Computed values

PBEsol run on Sn₂SSe₃, two-dimensional structure finished: directional harmonic mean hole mass ⟨1/m_h*⟩⁻¹ = 0.380 m₀
LAK run on Sn3SSe5 (space group R3), -1.5% biaxial strain in the (0001) plane finished: directional harmonic mean hole mass ⟨1/m_h*⟩⁻¹ = 0.495 m₀
r²SCAN run on MnO₂ (manganese dioxide) (space group No. 102), +1% axial strain in the [110] direction finished: directional harmonic mean hole mass ⟨1/m_h*⟩⁻¹ = 1.758 m₀, maximum spin magnetic moment on a single atom = 2.390 μ_B, strain energy = 1.310 meV per atom, longitudinal stress in uniaxial tension (+) or compression (−) = 4.540 GPa [observed: unstrained MnO2 (P42/mnm): ordered moment = 2.34 μB (for Mn)]
GLLB-SC run on SnF₂Br₂ (space group No. 65), biaxial ε_∥ = -2.4%, (010) plane (remark: doubtful) finished: directional harmonic mean hole mass ⟨1/m_h*⟩⁻¹ = 2.815 m₀
revPBE run on BaSrHfTiO₆ (space group No. 216) (remark: doubtful) finished: directional harmonic mean hole mass ⟨1/m_h*⟩⁻¹ = 1.271 m₀
PBEsol run on SnSi₄Ge₅ (space group No. 82) finished: directional harmonic mean hole mass ⟨1/m_h*⟩⁻¹ = 0.119 m₀
LDA run on TiSiC₂ (space group No. 156), at p = 12 GPa (remark: doubtful) finished: directional harmonic mean hole mass ⟨1/m_h*⟩⁻¹ = 1.423 m₀
PBE+D3(BJ) run on InGaSe₂ (space group No. 187) finished: directional harmonic mean hole mass ⟨1/m_h*⟩⁻¹ = 0.155 m₀
PBE run on InAl₃B₂N₆ (space group No. 156) finished: directional harmonic mean hole mass ⟨1/m_h*⟩⁻¹ = 0.848 m₀
GLLB-SC run on BaSrHf2O6 (space group P4/mmm) (remark: doubtful) finished: directional harmonic mean hole mass ⟨1/m_h*⟩⁻¹ = 1.504 m₀
PBE run on Bi₂STe₂, two-dimensional structure (remark: doubtful) finished: directional harmonic mean hole mass ⟨1/m_h*⟩⁻¹ = 0.614 m₀
LDA run on β-quartz GeO2 (space group P6222) (remark: doubtful) finished: directional harmonic mean hole mass ⟨1/m_h*⟩⁻¹ = 2.972 m₀